DFT results

C26H16Te2 [P21/c, No. 14]; HSE06+D3; calculated smallest valence-to-conduction band gap at the same k-point: 2.725 eV
C6F4I2 [P21/c, No. 14], biaxially strained by +1% in the (001) plane; r²SCAN+rVV10+SOC; calculated VBM–CBM gap: 3.16 eV
BaSrCl4 [P4/mmm], +0.8% biaxial strain in the (110) plane; HSE06; calculated smallest valence-to-conduction band gap at the same k-point: 6.472 eV; directionally averaged hole effective mass (harmonic mean): 1.106 m_0; elastic strain energy: 0.963 meV/atom; mean in-plane normal stress in the tension-positive convention: 0.546 GPa
Ti8Fe6IrRh [I4/mmm, No. 139]; r²SCAN (remark: doubtful); transverse wave speed c_T in a polycrystalline solid: 3.269 km/s; Θ_D (elastic): 451.6 K
Pt3Pd2Cu [P-3m1]; revTPSS; formation energy: -0.07 eV atom⁻¹
Mg2Be3S4Se [Imm2, No. 44]; PET-OMAD-S (machine-learned potential); lowest Γ-point phonon frequency excluding acoustic modes (imaginary reported as negative): 61.29 cm-1
CaPb2Te3 [P-3m1, No. 164], constrained to the SrPb2Te3 lattice; PET-OMAD-S (machine-learned potential); C44: 31.10 GPa; ν_H: 0.253; v_L (polycrystal): 3.022 km/s; transverse wave speed c_T in a polycrystalline solid: 1.737 km/s; Θ_D (elastic): 176.3 K
InNbS3 [P21/m, No. 11]; r²SCAN+D3(BJ); minimum distance from Nb to its nearest neighbors: 2.529 Å; longest center-to-vertex distance in the Nb coordination polyhedron: 2.626 Å
B2NSb, sheet, +2.25% biaxial strain in its plane; r²SCAN; mean NN distance: 1.663 Å; out-of-plane distance between the outermost atoms: 2.664 Å; minimum distance from N to its nearest neighbors: 1.473 Å; longest center-to-vertex distance in the N coordination polyhedron: 1.484 Å
CH4Bi2O [P-421m, No. 113], at 3 GPa; vdW-DF3-opt1; calculated VBM–CBM gap: 0.00 eV
GdTiO3 [P63/mmc]; r²SCAN; R at 589 nm: 27.03 %; n at 589 nm: 0.743; absorption index k at 589 nm: 1.017; n at 193 nm: 2.350; absorption index k at 193 nm: 0.854
C9Fe3O9Te2 [P-1, No. 2], at 0.5 GPa; r²SCAN+rVV10; longest center-to-vertex distance in the Fe coordination polyhedron: 1.781 Å; (V − V_0)/V_0: -3.722 %
NbMo2Se2Te4 [P3m1, No. 156]; rVV10; D(E) averaged from about 0.2 eV below to about 0.2 eV above E_F: 0.568 states/eV per atom
Ta4MoSSe9 [R3m, No. 160], biaxially strained by +2.4% in the (0001) plane; BEEF-vdW; D(E) averaged from about 0.4 eV below to about 0.4 eV above E_F: 0.562 states/eV per atom
Al4PAs3 [Amm2, No. 38]; GFN1-xTB (tight binding); lowest Γ-point phonon frequency excluding acoustic modes (imaginary reported as negative): 48.27 cm-1
Ti2AlN [P63/mmc], -0.75% biaxial strain in the (11-20) plane; GGA-PBEsol; average volume per atom: 12.8 Å³/atom
Fe2S3 [R-3, No. 148]; PBEsol+SOC; magnetic moment: 0.35 μ_B/atom
MnGa4 [Im-3m, No. 229], shear strain of +1.5% between the [110] and [001] directions; HSE06 (remark: not the ground state); calculated VBM–CBM gap: 0.00 eV [experimental value: unstrained MnGa4 (Im-3m): band gap 0 eV (a metal, no gap)]
orthorhombic perovskite MgTiO3; GGA-PBEsol; G_VRH: 111.7 GPa; modulus of elasticity (Hill average): 281.2 GPa; ν_H: 0.258; v_L (polycrystal): 9.174 km/s; transverse wave speed c_T in a polycrystalline solid: 5.237 km/s [experimental value: MgTiO3 (ilmenite structure, R-3): longitudinal speed of sound 8.38 km/s (polycrystal), transverse speed of sound 4.49 km/s (polycrystal)]
LaTlTe2 [R-3m, No. 166]; optB88-vdW; Θ_D (elastic): 160.9 K
YRh2GaPb [P4/nmm, No. 129]; AM05 (remark: doubtful: it includes the strain energy of another functional's geometry); formation energy: -0.49 eV atom⁻¹
Mg6STeSe4 [C2/m, No. 12]; PET-MAD-S 1.6 (machine-learned potential); average volume per atom: 21.0 Å³/atom
Sc4Bi3Se [Cmmm, No. 65], Cmmm-type ordering; GGA-PBEsol; calculated VBM–CBM gap: 0.00 eV
Ge7Si6C3 [R3m, No. 160], at 3 GPa; GGA-PBEsol; D(E) averaged from about 0.4 eV below to about 0.4 eV above E_F: 0.146 states/eV per atom